DFT results

DFT (PBEsol) predicts that cubic BP has a volume of 12 Å³/atom. As measured, it has a volume of 11.77 Å³/atom (diffraction).